DFT results

At the DFT-HSE06 level, Ba<sub>2</sub>LuBiO<sub>6</sub> (space group R-3) shows a calculated electronic band gap of 3.58 eV.
According to DFT-HSE06, MgAl3ZrN5 (space group R3m) has a calculated electronic band gap of 2.71 eV.
At the an optimally tuned hybrid with spin-orbit coupling level, ordered Mg<sub>0.25</sub>Zn<sub>0.75</sub>Te (space group I-42m) shows a calculated electronic band gap of 2.67 eV. Experiment gives Mg0.25Zn0.75Te (alloy, F-43m) a band gap of 2.4 eV (UV-vis-NIR transmittance).
According to DFT-r2SCAN, Ag<sub>2</sub>PdCl<sub>6</sub> (space group P-31m) has a calculated electronic band gap of 0.69 eV.
At the DFT-r2SCAN level, Ca2VN3 (space group Cmcm) shows a calculated electronic band gap of 0.42 eV.
At the DFT-HSE06 level, NaPF<sub>6</sub> (space group R-3) shows a calculated electronic band gap of 10.13 eV.
At the DFT-r2SCAN level, CaPd<sub>5</sub> (space group P6/mmm) shows a calculated electronic band gap of 0.00 eV.
At the DFT-HSE06 level, TlLuO<sub>2</sub> (space group R-3m) shows a calculated electronic band gap of 1.96 eV.
According to DFT-HSE06, Cs<sub>2</sub>PdBr<sub>4</sub> (space group Cmce) has a calculated electronic band gap of 1.76 eV.
According to HSE06+D3, K<sub>3</sub>Cr<sub>4</sub>F<sub>12</sub> (space group R-3) has a calculated electronic band gap of 3.15 eV.
According to r2SCAN+rVV10, Ba<sub>3</sub>GeO (space group Pm-3m) has a calculated electronic band gap of 0.00 eV. In experiments on Ba3GeO (Pnma), the optical gap is 0.58 eV (at an unstated temperature, by diffuse reflectance, on a polycrystal).
According to DFT-HSE06, BaAc2Ge2O8 (space group R-3m) has a calculated electronic band gap of 5.85 eV.